DFT results

ordered As2Se0.5S0.5 (Pc) by rev-vdW-DF2 → atomic volume 22 Å3/atom
ordered Ge0.5Si0.5O2 (I41md) by DFT-PBE → atomic volume 9 Å3/atom
Fe3SO6 (R3), at 10 GPa by DFT-r2SCAN → atomic volume 10 Å3/atom
ScCu2 (I4/mmm) by DFT-r2SCAN → atomic volume 15 Å3/atom
Zr2NiZnAl2 (C2/m), (001) plane strained biaxially by -1% by PET-OMAD-S (machine-learned potential) → atomic volume 16 Å3/atom
CdO (F-43m) by DFT-r2SCAN → atomic volume 17 Å3/atom; vs measured: CdO (Fm-3m): volume = 12.95 Å³/atom (diffraction)
ordered Al0.25Ga0.75Te0.375Se0.375S0.25 (Pm), at 4.5 gigapascals by MACE-MPA-0+D3(BJ) (machine-learned potential) → atomic volume 23 Å3/atom
TiTaRu2 (P4/mmm), -1% biaxial strain in the (110) plane by AM05 → atomic volume 15 Å3/atom
LaPd3B (Pm-3m), at 4 GPa by PET-MAD-S 1.6 (machine-learned potential) → atomic volume 16 Å3/atom; vs measured: LaPd3B (Pm-3m) at ambient pressure: volume = 15.13 Å³/atom (diffraction)
hexagonal BaCoO3 by DFT-PBEsol → atomic volume 13 Å3/atom; vs measured: BaCoO3 (P-6m2): volume = 13.11 Å³/atom (diffraction)
TaMoIr2 (P4/mmm) by DFT-PBEsol → atomic volume 15 Å3/atom
Ga7InAs8 (Pm) by DFT-r2SCAN → atomic volume 23 Å3/atom
FeCo2MnNi4 (P-4m2) by DFT-PBEsol → atomic volume 11 Å3/atom
Co2Pt2PdNi (C2/m), (001) plane strained biaxially by -0.5% by DFT-PBE → atomic volume 13 Å3/atom
ordered In0.25Ga0.75P0.75Sb0.25 (Pmm2), uniaxial [100] strain of +2.4% by DFT-PBE → atomic volume 24 Å3/atom
rutile WO2 (P42/mnm) by DFT-r2SCAN → atomic volume 11 Å3/atom; vs measured: WO2 (P21/c): volume = 11.09 Å³/atom (diffraction)
SrCeO3 (P3m1) by MACE-MPA-0 (machine-learned potential) → atomic volume 16 Å3/atom
ordered Cd0.5Hg0.5S0.5Te0.5 (P3m1), uniaxial [0001] strain of -0.5% by SevenNet-0+D3(BJ) (machine-learned potential) → atomic volume 30 Å3/atom
ordered Cs3Cd0.5Zn0.5Br5 (I-42m), (001) plane strained biaxially by +1% by PET-OMAD-S (machine-learned potential) → atomic volume 39 Å3/atom
2H-AlN, (0001) plane strained biaxially by +2% by SevenNet-0 (machine-learned potential) → atomic volume 11 Å3/atom; vs measured: unstrained AlN (P63mc): volume = 10.43 Å³/atom (diffraction)
SnO2 (P42/nmc) by DFT-PBE → atomic volume 12 Å3/atom; vs measured: SnO2 (P42/mnm): volume = 11.91 Å³/atom (diffraction)
Ba2LaNbS6 (C2/m) by SevenNet-l3i5 (machine-learned potential) → atomic volume 28 Å3/atom
Fe2Pt3Ni3 (P4mm), uniaxial [001] strain of +2% by MACE-MPA-0 (machine-learned potential) → atomic volume 13 Å3/atom
Ba3PbTi2O9 (P4mm), at 15 gigapascals by AM05 → atomic volume 13 Å3/atom